Calculated properties

HSE06 predicts that Na5LiSb2 (space group P4/mmm) has a D_calc of 3.001 g cm⁻³, an avg. NN distance rNN of 3.195 angstrom, a Li–neighbour distance averaged over the 8 closest atoms of 3.187 angstrom and a Na–neighbour distance averaged over the 8 closest atoms of 3.205 angstrom.

r2SCAN gives Ba3As2O8 (space group R-3m) a D_calc of 5.574 g cm⁻³, an avg. NN distance rNN of 1.914 angstrom, a lattice parameter a of 5.783 angstrom, a c lattice constant of 21.29 angstrom and an As-site bond length averaged over the 4 nearest neighbours of 1.695 angstrom. In experiments on it, the density is 5.6 g/cm³ (trigonal) and a = 5.767, c = 21.163 Å (diffraction).

r2SCAN predicts that CaCu3Ge (space group P4mm) has a D_calc of 5.955 g cm⁻³, an avg. NN distance rNN of 2.534 angstrom, a lattice parameter a of 4.182 angstrom, a c lattice constant of 4.838 angstrom and a mean radius of the first coordination shell around the copper site of 2.676 angstrom.

rVV10 predicts that Sn3STe3Se2 (space group P1) has a D_calc of 5.896 g cm⁻³, an avg. NN distance rNN of 2.829 angstrom, a lattice parameter a of 7.033 angstrom, a lattice parameter b of 7.153 angstrom, a c lattice constant of 7.175 angstrom and a Se–neighbour distance averaged over the 3 closest atoms of 2.860 angstrom.

PBEsol gives WRh2 (space group Immm) a D_calc of 15.25 g cm⁻³, an avg. NN distance rNN of 2.703 angstrom, a lattice parameter a of 2.717 angstrom, a lattice parameter b of 3.800 angstrom, a c lattice constant of 8.221 angstrom and a Rh-site bond length averaged over the 12 nearest neighbours of 2.716 angstrom.

r2SCAN gives Pt5AlGe (space group P4/mmm) a D_calc of 16.41 g cm⁻³, an avg. NN distance rNN of 2.593 angstrom, a lattice parameter a of 3.929 angstrom, a c lattice constant of 7.049 angstrom and a Ge-site bond length averaged over the 8 nearest neighbours of 2.528 angstrom.

r2SCAN predicts that Cu2ZnSnSe2Te2 (space group Fmm2) has a D_calc of 5.820 g cm⁻³, an avg. NN distance rNN of 2.497 angstrom, a lattice parameter a of 8.318 angstrom, a lattice parameter b of 8.416 angstrom, a c lattice constant of 11.81 angstrom and a Zn-site bond length averaged over the 4 nearest neighbours of 2.571 angstrom.

r2SCAN+rVV10 predicts that GeBi2Se4 (space group R3m) has a D_calc of 6.891 g cm⁻³, an avg. NN distance rNN of 2.813 angstrom, a lattice parameter a of 4.057 angstrom, a c lattice constant of 40.91 angstrom and a Bi-site bond length averaged over the 6 nearest neighbours of 2.951 angstrom.

r2SCAN predicts that FrCs2ScF6 (space group I4/m) has a D_calc of 4.792 g cm⁻³, an avg. NN distance rNN of 2.316 angstrom, a lattice parameter a of 6.717 angstrom, a c lattice constant of 9.951 angstrom, a Fr–neighbour distance averaged over the 6 closest atoms of 2.954 angstrom and a Cs–neighbour distance averaged over the 6 closest atoms of 3.142 angstrom.

r2SCAN gives HfZrTaN3 (space group C2/c) a D_calc of 11.98 g cm⁻³, an avg. NN distance rNN of 2.228 angstrom, a lattice parameter a of 5.517 angstrom, a lattice parameter b of 9.532 angstrom, a c lattice constant of 5.504 angstrom and a β (conventional cell) of 109.3 degrees.

r2SCAN gives ZnZr2Sn (space group I4/mmm) a D_calc of 7.530 g cm⁻³, an avg. NN distance rNN of 3.047 angstrom, a lattice parameter a of 4.354 angstrom, a c lattice constant of 8.526 angstrom and a Zn-site bond length averaged over the 12 nearest neighbours of 3.058 angstrom.

r2SCAN predicts that PtTe (space group R3m) has a D_calc of 11.86 g cm⁻³, an avg. NN distance rNN of 2.629 angstrom, a lattice parameter a of 11.08 angstrom, a c lattice constant of 3.825 angstrom and a Pt-site bond length averaged over the 7 nearest neighbours of 2.762 angstrom.

HSE06 gives CdMn2ZrO6 (space group R3) a D_calc of 5.895 g cm⁻³, an avg. NN distance rNN of 1.978 angstrom, a lattice parameter a of 5.268 angstrom, a c lattice constant of 14.40 angstrom and a Zr-site bond length averaged over the 6 nearest neighbours of 2.100 angstrom.

r2SCAN predicts that Ge3Si5C8 (space group P3m1) has a D_calc of 4.321 g cm⁻³, an avg. NN distance rNN of 1.899 angstrom, a lattice parameter a of 3.134 angstrom, a c lattice constant of 20.53 angstrom and a Ge-site bond length averaged over the 4 nearest neighbours of 1.951 angstrom.

r2SCAN predicts that Ca4BiSeSI (space group I-4m2) has a D_calc of 4.259 g cm⁻³, an avg. NN distance rNN of 3.009 angstrom, a lattice parameter a of 6.161 angstrom, a c lattice constant of 12.47 angstrom, a Se–neighbour distance averaged over the 6 closest atoms of 3.147 angstrom and a S–neighbour distance averaged over the 6 closest atoms of 3.042 angstrom.

r2SCAN gives CdTlP3O6 (space group R3) a D_calc of 4.466 g cm⁻³, an avg. NN distance rNN of 1.739 angstrom, a lattice parameter a of 9.381 angstrom, a c lattice constant of 7.401 angstrom and a P-site bond length averaged over the 2 nearest neighbours of 1.577 angstrom.

r2SCAN gives Pt4Ta3Nb (space group I4/mmm) a D_calc of 18.22 g cm⁻³, an avg. NN distance rNN of 2.804 angstrom, a lattice parameter a of 5.608 angstrom, a c lattice constant of 8.206 angstrom and a Ta-site bond length averaged over the 12 nearest neighbours of 2.837 angstrom.

r2SCAN gives LiSr2NTe (space group P4/mmm) a D_calc of 4.503 g cm⁻³, an avg. NN distance rNN of 2.592 angstrom, a lattice parameter a of 5.282 angstrom, a c lattice constant of 4.279 angstrom and a Sr-site bond length averaged over the 2 nearest neighbours of 2.641 angstrom.

r2SCAN+D3(BJ) gives zinc telluride (space group R-3m) a D_calc of 5.763 g cm⁻³, an avg. NN distance rNN of 2.641 angstrom, a lattice parameter a of 4.275 angstrom and a Zn-site bond length averaged over the 4 nearest neighbours of 2.677 angstrom. Experimentally, ZnTe (F-43m) has a density of 5.636 g/cm³ (300 K).

r2SCAN predicts that CsH2P (space group Cm) has a D_calc of 3.058 g cm⁻³, an avg. NN distance rNN of 1.909 angstrom, a lattice parameter a of 5.924 angstrom, a lattice parameter b of 6.109 angstrom, a c lattice constant of 4.978 angstrom and a β (conventional cell) of 90.02 degrees.

r2SCAN predicts that InGa2AlP4 (space group P-42m) has a D_calc of 3.890 g cm⁻³, an avg. NN distance rNN of 2.397 angstrom, a lattice parameter a of 5.564 angstrom, a c lattice constant of 5.585 angstrom and a P-site bond length averaged over the 4 nearest neighbours of 2.414 angstrom.

PBEsol predicts that NaCl-type tin selenide (+1.2% uniaxial strain along [110]) has a D_calc of 6.221 g cm⁻³, an avg. NN distance rNN of 2.972 angstrom, a minimum first-shell distance around Se of 2.972 angstrom, a maximum first-shell bond length around selenium of 2.980 angstrom and an average lateral strain of -0.385 %. When unstrained SnSe (orthorhombic, Pnma) is measured, the density is 6.179 g/cm³ (300 K).

PBEsol gives Sc4AlN5 (space group Immm) a D_calc of 4.323 g cm⁻³, an avg. NN distance rNN of 2.168 angstrom, a lattice parameter a of 3.100 angstrom, a lattice parameter b of 4.433 angstrom, a c lattice constant of 15.48 angstrom and an Al-site bond length averaged over the 6 nearest neighbours of 2.147 angstrom.

r2SCAN predicts that ZnAg2SiTe4 (space group I-42m) has a D_calc of 5.678 g cm⁻³, an avg. NN distance rNN of 2.622 angstrom, a lattice parameter a of 6.085 angstrom, a c lattice constant of 12.95 angstrom and a Zn-site bond length averaged over the 4 nearest neighbours of 2.698 angstrom.